Calculated properties

PBEsol run on NaI (Fm-3m), +1.2% biaxial strain in the (001) plane (remark: without LO-TO splitting) finished: highest Γ-point phonon frequency = 126 cm^-1 [observed: NaI (Fm-3m): highest zone-centre phonon 115 cm⁻¹ (film, far-infrared transmission)]
r2SCAN run on FeRu2Si (Fm-3m) (remark: without LO-TO splitting) finished: highest Γ-point phonon frequency = 301 cm^-1
LDA run on rocksalt SrTe, +1.6% biaxial strain in the (001) plane (remark: without LO-TO splitting) finished: highest Γ-point phonon frequency = 131 cm^-1
PBEsol run on AlN (P6_3/mmc), +0.75% uniaxial strain along [11-20] (remark: without LO-TO splitting) finished: highest Γ-point phonon frequency = 783 cm^-1 [observed: AlN (F-43m): highest zone-centre phonon 646 cm⁻¹ (film, infrared spectroscopic ellipsometry)]
PBEsol run on hexagonal NiS, +1.2% biaxial strain in the (0001) plane (remark: without LO-TO splitting) finished: highest Γ-point phonon frequency = 287 cm^-1 [observed: unstrained NiS (R3m): highest zone-centre phonon 370 cm⁻¹ (Raman)]
LDA run on MgCd2STe2 (Imm2) (remark: without LO-TO splitting) finished: highest Γ-point phonon frequency = 337 cm^-1
MACE-MPA-0 (machine-learned potential) run on NbHfSr2O6 (P4/mmm) (remark: without LO-TO splitting) finished: highest Γ-point phonon frequency = 689 cm^-1
PBE run on HfNbC2 (P-6m2), on the lattice of TiNbC2 (remark: without LO-TO splitting) finished: highest Γ-point phonon frequency = 754 cm^-1